Calculated properties

crystal, symmetry, functional, G-modulus [GPa], E [GPa], Poisson ratio, ρ [g/cc], B [GPa], universal anisotropy index A^U, measured
SmPd2Si2, I4/mmm, r²SCAN, 61.8, 161, 0.31, 8.02, 138, 0.27, -
Ca2ZnSi, Amm2, r²SCAN, 31.8, 77.2, 0.21, 2.86, 44.3, 0.26, -
Ta4FeGa, P4/mcc, r²SCAN, 117, 294, 0.26, 14.4, 201, 0.03, -
YRh4Ag, F-43m, r²SCAN, 62.2, 167, 0.34, 10.1, 175, 0.23, -
CoTeO4, P21/c, r2SCAN+U, 89.3, 226, 0.26, 6.18, 155, 1.3, -
Ba2PtGa, R3m, r2SCAN+rVV10, 5.0, 13.7, 0.36, 6.00, 14.0, 7.5, -
Ti2FeNiSb2, R3m, r²SCAN, 80.1, 203, 0.27, 7.40, 147, 0.06, -
Ba3Pd7Ag2, R-3m, r²SCAN, 30.2, 81.1, 0.34, 9.07, 86.3, 0.49, -
NaCl-type gadolinium monotelluride, -, r2SCAN+rVV10, 25.2, 67.0, 0.33, 7.97, 65.3, 8.6, -
Lu4Ru7Ge6, Im-3m, r²SCAN, 86.3, 220, 0.28, 10.9, 165, 0.03, -
RbLiO, Pnma, r²SCAN, 13.3, 35.4, 0.33, 3.56, 33.1, 5.6, -
Sc3AsTe2, C2/m, r²SCAN, 44.6, 111, 0.24, 5.40, 72.2, 0.58, -
BaPd2Pt, R-3m, r²SCAN, 27.3, 75.4, 0.38, 11.1, 102, 2.0, -
L11 PdAg, R-3m, r²SCAN, 47.8, 129, 0.35, 11.2, 142, 1.2, -
Cu6InSn, P-6m2, r²SCAN, 43.9, 118, 0.34, 9.16, 123, 0.33, -
LaAu2ZnGa, I-4m2, r²SCAN, 15.3, 43.7, 0.43, 10.6, 97.8, 3.6, -
SrCa2CoF8, P2/m, r2SCAN+U, 31.6, 84.4, 0.34, 3.94, 83.5, 2.1, -
NbSi, P213, r²SCAN, 84.0, 218, 0.30, 6.26, 182, 0.22, -
Cu2HgSnTeSe3, Cm, r2SCAN+rVV10, 20.4, 55.1, 0.35, 6.58, 59.9, 0.94, -
Mn4GeS8, R-3m, r²SCAN, 34.6, 83.2, 0.20, 3.67, 44.5, 0.36, -
PdPtB, Pmn21, r²SCAN, 51.9, 144, 0.38, 13.4, 204, 1.7, -
iron monosilicide, C2/m, r²SCAN, 111, 276, 0.25, 6.31, 177, 1.2, "FeSi (B20, P213): bulk modulus = 172 GPa (powder, X-ray diffraction in multianvil apparatus); FeSi (P213): shear modulus = 116.5 GPa (ultrasonic interferometry with synchrotron X-rays), Young's modulus = 312 GPa (polycrystal, 273 K, flexural resonance), density = 6.1 g/cm³ (300 K)"
Bi6SiTe10, R-3m, r2SCAN+rVV10, 20.0, 49.4, 0.23, 7.42, 29.1, 1.5, -
FeRh5Ga4, P4/mmm, r²SCAN, 82.1, 218, 0.33, 10.5, 212, 0.11, -
Sr8CoMn2N8, C2/m, r²SCAN, 35.5, 90.6, 0.28, 4.58, 65.9, 0.35, -
Ti10Ga6N, P-31m, r²SCAN, 90.0, 221, 0.23, 5.79, 133, 0.12, -
Cu2InTe3, Cc, r2SCAN+rVV10, 17.2, 46.7, 0.36, 6.21, 56.1, 0.89, -
VH2P3O10, P21/c, r2SCAN+U, 26.2, 62.0, 0.18, 2.72, 30.5, 0.91, -
K2GeF6, P-3m1, r²SCAN, 16.7, 43.0, 0.29, 3.50, 33.7, 1.0, density = 3.32 g/cm³
Hf2Pd3Cu, P4mm, r²SCAN, 65.1, 173, 0.33, 12.5, 168, 0.81, -
X2-scandium oxyorthosilicate, -, r²SCAN, 69.5, 178, 0.28, 3.51, 128, 0.65, "density = 3.52 g/cm³ (monoclinic C2/c, single crystal)"
IrAu4Zn5, P4/mmm, r²SCAN, 34.0, 94.7, 0.39, 14.3, 148, 3.1, -